HSE06 run on Co2Al3 (P-3m1) finished: lowest optical phonon at the zone centre (negative if imaginary) = 215.3 cm⁻¹
PET-OMAD-S (machine-learned potential) run on Cu2InMg (Fm-3m) finished: lowest optical phonon at the zone centre (negative if imaginary) = 97.71 cm⁻¹
r2SCAN run on H4Rb4S3Te (Cm) finished: lowest optical phonon at the zone centre (negative if imaginary) = 31.60 cm⁻¹, mean electronic relative permittivity = 3.379, long-wavelength refractive index (mean over directions) = 1.838
PBEsol run on Co2LaSn2Zr (P-3m1), on the lattice of LaZrCo2Ge2 finished: lowest optical phonon at the zone centre (negative if imaginary) = 141.9 cm⁻¹
PBEsol run on CdMg2Te4Zn (Pm), +2.4% biaxial strain in the (001) plane finished: lowest optical phonon at the zone centre (negative if imaginary) = 34.32 cm⁻¹
r2SCAN run on AlAsInP (Pmm2), -1.5% uniaxial strain along [001] finished: lowest optical phonon at the zone centre (negative if imaginary) = 50.31 cm⁻¹
MACE-MPA-0 (machine-learned potential) run on CaMgSSe (Amm2), -2.4% uniaxial strain along [010] finished: lowest optical phonon at the zone centre (negative if imaginary) = -136.9 cm⁻¹
PBEsol run on Bi2O2Se (I4/mmm), -1.5% biaxial strain in the (110) plane finished: lowest optical phonon at the zone centre (negative if imaginary) = 57.78 cm⁻¹, mean lattice thermal conductivity at 300 K = 3.550 W/(m K), lattice thermal conductivity across the c axis at 300 K = 4.353 W/(m K), lattice thermal conductivity along the c axis at 300 K = 1.945 W/(m K), mean lattice thermal conductivity at 300 K with a single isotope of each element = 3.587 W/(m K); vs lab value: unstrained Bi2O2Se (I4/mmm): thermal conductivity = 1 W/(m K) (polycrystal, 295 K, measured total); unstrained Bi2O2Se (I4/mmm): thermal conductivity = 1.74 W/(m K) (single crystal, in the basal plane, 300 K, frequency-domain thermoreflectance), thermal conductivity = 0.92 W/(m K) (single crystal, along c, 300 K, frequency-domain thermoreflectance)
r2SCAN run on Ni5Ag3 (Cmmm), on the lattice of Pd5Ag3 (remark: doubtful: the run may have ended in a false, metastable or unconverged electronic or spin state) finished: lowest optical phonon at the zone centre (negative if imaginary) = -150.8 cm⁻¹
PBEsol run on Cs2TlVSe4 (I-42m), at 2 GPa finished: lowest optical phonon at the zone centre (negative if imaginary) = 34.59 cm⁻¹, mean electronic relative permittivity = 6.801, long-wavelength refractive index (mean over directions) = 2.608
PET-OMat-S+D3(BJ) (machine-learned potential) run on NiO2 (P6_3mc), +1.5% biaxial strain in the (0001) plane finished: lowest optical phonon at the zone centre (negative if imaginary) = 45.01 cm⁻¹
PBEsol run on Al4Cu4Mo3V (I4mm) finished: lowest optical phonon at the zone centre (negative if imaginary) = 17.46 cm⁻¹